DFT results

1. tetragonal SrCaGa (space group No. 129): GGA-PBEsol density of states within about 0.2 eV of the Fermi level 1.156 states/eV per atom
2. Ba4P2IBr (space group P2/m): GGA-PBEsol energy of formation -1.6 eV per atom
3. MgHgZn2S4 (space group P-4m2): GLLB-SC mean electron mass 0.21 electron masses
4. tetragonal Ca₃Ag₂Al (space group No. 123): MACE-MPA-0 (machine-learned potential) (remark: without LO-TO splitting) top optical phonon 198 cm⁻¹
5. tetragonal BeTe (space group No. 136): r²SCAN (remark: without LO-TO splitting) top optical phonon 504 cm⁻¹ [observed: BeTe (F-43m): highest zone-centre phonon = 461 cm⁻¹ (film, Raman scattering)]
6. orthorhombic TiAl₂ (space group No. 65), -2% isotropic strain within the (100) plane: EAM (force field) volume 16 Å³ per atom [observed: unstrained TiAl2 (Cmmm): volume = 16.09 Å³/atom (diffraction)]
7. tetragonal PdIn₂ (space group No. 140): mBEEF volume 20 Å³ per atom
8. In4AlPAs4 (space group Imm2), at 4.5 GPa: GGA-PBEsol volume 25 Å³ per atom
9. trigonal Hf₂ZrSnSe₈ (space group No. 156), sheared by +3.6% between the [112̄0] and [0001] axes: r2SCAN+D3(BJ) mean distance to the nearest neighbour 2.679 Å, shortest distance from Sn to its first shell of neighbours 2.690 Å, longest distance from Sn to its first shell of neighbours 2.706 Å
10. tetragonal Al₂Se₅ (space group No. 87), +2% strain along the [100] axis, no transverse cell relaxation: r²SCAN lowest optical phonon at the zone centre (negative if imaginary) 79.94 cm⁻¹, mean electronic relative permittivity 8.000, long-wavelength refractive index (mean over directions) 2.828
11. cubic MgY₃O (space group No. 221): GGA-PBEsol energy of formation -1.3 eV per atom
12. monoclinic Ba₂BiSbO₅ (space group No. 4): DFT-LDA energy of formation -2.3 eV per atom
13. Ni3In (space group P63/mmc), +3% biaxial strain in the (11-20) plane: GGA-PBEsol net moment 0.1 μB per atom
14. Hg4CdSSe4 (space group Imm2): vdW-DF2 volume 33 Å³ per atom
15. C49 ZrSi₂, under uniaxial strain of +3% in the [100] direction: GGA-PBEsol computed band gap 0.0 eV [observed: unstrained ZrSi2 (Cmcm): band gap = 0 eV (metallic, no gap)]
16. tetragonal MnAl₂Te₄ (space group No. 121), sheared by +3.38% between the [001] and [110] axes: r2SCAN+rVV10 net moment 0.0 μB per atom